{"compound": "trigonal Mg5Fe2O8", "space_group": "P-3m1", "method": "hybrid DFT (HSE06)", "cell volume per atom [Å^3/atom]": 10.5}
{"compound": "Sc3Co3Ge2As", "space_group": "P-62m", "method": "DFT (r2SCAN)", "cell volume per atom [Å^3/atom]": 15.5}
{"compound": "rhombohedral SrCaAgF5", "space_group": "R-3m", "method": "DFT (r2SCAN)", "cell volume per atom [Å^3/atom]": 15.3}
{"compound": "monoclinic SiS2", "space_group": "P21/c", "system": "no spin", "method": "r2SCAN+rVV10", "cell volume per atom [Å^3/atom]": 22.9, "experiment": "SiS2 (I-42d): volume 21.34 Å³/atom (diffraction)"}
{"compound": "triclinic Mg3NbO5", "space_group": "P1", "method": "DFT (r2SCAN)", "cell volume per atom [Å^3/atom]": 10.2}
{"compound": "tetragonal Li13Mn4(PO4)3P4", "space_group": "I-42m", "method": "hybrid DFT (HSE06)", "cell volume per atom [Å^3/atom]": 12.2}
{"compound": "tetragonal AcInTeSe", "space_group": "I-4m2", "method": "optB86b-vdW", "cell volume per atom [Å^3/atom]": 35.4}
{"compound": "orthorhombic BaMn3Se4", "space_group": "Pnma", "method": "DFT (r2SCAN)", "cell volume per atom [Å^3/atom]": 28.2}